Simulation summary

Ba2 Ni3 Sb4 (Ibam) was studied in r2SCAN+rVV10, where its density equals 7.02 g/cm³, its cohesive energy equals 4.01 eV/atom and its states at Fermi level equals 0.597 per eV per atom.
Within r²SCAN, C2 Cr1 Gd1 (Amm2) is found to have a largest atomic moment of 6.96 μB, a magnetisation of 0.00 T, a size of the spin polarisation at Fermi level of 0.0 % and a lead of parallel spins over the best other order of -69 meV per magnetic atom.
Cu2O(SO4) (copper oxysulfate) (C2/m) was studied in r²SCAN, where its largest atomic moment equals 0.65 μB, its magnetisation equals 0.00 T and its lead of parallel spins over the best other order equals -12 meV per magnetic atom. When it is measured, the ordered moment is 0.86 μB (monoclinic dolerophanite, for Cu, 1.5 K, neutron powder diffraction). When CuS0.5O2.5 (alloy, C2/m) is measured, the saturation moment per atom is 0.0575 μB (along b, 1.5 K, neutron diffraction).
B4 Be2 Ti5 (P-4m2) was studied in r²SCAN, where its density equals 4.18 g/cm³, its energy above competing phases equals 50 meV/atom, its cohesive energy equals 5.74 eV/atom and its states at Fermi level equals 0.31 per eV per atom.
Na3Ni4F18 (R3) was studied in r2SCAN+U (remark: the magnetic order is undecided), where its net magnetic moment equals 0.1 μB/atom.
ScCoSi2 (P63/mmc) was studied in r²SCAN, where its formation energy equals -0.7 eV/atom.
Within optB86b-vdW, BiInBr4 (I41/a) is found to have a net magnetic moment of 0.0 μB/atom.
Bi2 O5 Se1 (Cmc2_1) was studied in HSE06, where its calculated band gap equals 4.0 eV.
K2CuXeO6 (C2/m) was studied in r²SCAN, where its largest atomic moment equals 0.62 μB, its magnetisation equals 0.00 T and its lead of parallel spins over the best other order equals -27 meV per magnetic atom.
Cu3 K10 O7 (P1) was studied in r²SCAN, where its net magnetic moment equals 0.1 μB/atom.
Within r2SCAN+U, AlVSi2O8 (C2) is found to have a formation energy of -2.9 eV/atom.
NiO (nickel oxide) (P6_3/mmc) (transition: Néel) was studied in r2SCAN linear response, mean field, where its mean-field Néel temperature by linear response equals 574 K.